First-principles data

| crystal | symmetry | system | theory | remark | calculated bandgap energy [eV] | measured |
|---|---|---|---|---|---|---|
| orthorhombic FeSeO4 (ferrous selenate) | Pmn21, No. 31 | - | HSE12 | not the ground state | 3.58 | - |
| Fe5WSi4 | - | (110) film, about 8 Å thick (on the ordered crystal's own axes), with Cr for the outermost Fe | r²SCAN | - | 0.00 | - |
| triclinic Hf5ZrRuS | P1, No. 1 | - | HSE06 | - | 0.00 | - |
| tetragonal TiPt3 (1 0 0) | I4/mmm, No. 139 | 9.7-Å-thick slab | GGA-PBEsol | - | 0.00 | - |
| tetragonal Ir2AuZn3 (1 1 0) | P4/mmm, No. 123 | 4.4-Å-thick slab | HISS | - | 0.00 | - |
| CaPtAl2 | R3m | (11-20) surface, 6.5 Å film | HSE06 | - | 0.00 | - |
| HfV2O6 | C2/m | (110) surface, 6.5 Å film | HSE06 | - | 2.53 | - |
| orthorhombic SrMgSi (1 0 0) | Pnma, No. 62 | 11.6-Å-thick slab | TASK | - | 0.35 | - |
| tetragonal Ti6C2O (0 0 1) | P42/mnm, No. 136 | 9.2-Å-thick slab | HSEsol | - | 0.00 | - |
| tetragonal TiNbNi2Si4 | P4mm, No. 99 | - | HSE06 | - | 0.00 | - |
| ScZr4Cu | P4/mmm | (101) surface, 12.3 Å film | r2SCAN+SOC | - | 0.00 | - |
| SrRh2Zn | - | (11-20)-oriented slab, slab thickness of about 11 Å, surface indexed in the ordered cell | HISS | - | 0.00 | - |
| tetragonal Ba2TeH2 (1 0 1) | I4/mmm, No. 139 | 12.4-Å-thick slab | HISS+SOC | - | 2.33 | - |
| orthorhombic ordered AuCu2Mg0.5Zn0.5 | C222, No. 21 | - | OFR2 | - | 0.00 | - |
| monoclinic Ni5Ge (1 0 0) | C2/m, No. 12 | 11.0-Å-thick slab | HSE06 | - | 0.00 | - |
| Bi2Se3 | P21/m | (100) surface, 21.7 Å film | HSE06 | - | 1.58 | bulk Bi2Se3 (R-3m): optical gap 0.29 eV (295 K, onset of interband absorption in infrared transmittance) |
| tetragonal LuMn2Ge2 (1 0 0) | I4/mmm, No. 139 | 7.7-Å-thick slab | PBEsol+DMFT | - | 0.00 | - |
| monoclinic ZrGe3O8 | P2, No. 3 | - | HISS | - | 6.11 | - |
| monoclinic ordered Ga0.7Al0.3 (1 0 0) | C2/m, No. 12 | 22.2-Å-thick slab | SOGGA | - | 0.00 | - |
| hexagonal BaPt (11-20) | P63/mmc, No. 194 | 7.5-Å-thick slab | HSE06 | - | 0.00 | - |
| rhombohedral SrIrZnSn (11-20) | R3m, No. 160 | 8.8-Å-thick slab | HSE06 | doubtful | 0.25 | - |
| B4PAsSb2 | R3m | (11-20) surface, 7.0 Å film | HSE06 | - | 1.08 | - |
| orthorhombic Hf3Mo2Pd (0 1 0) | Cmmm, No. 65 | 13.7-Å-thick slab | HSE06 | - | 0.00 | - |
| orthorhombic Mg2CdS2Se (1 0 0) | Cmc21, No. 36 | 18.5-Å-thick slab | GGA-PBEsol | - | 2.45 | - |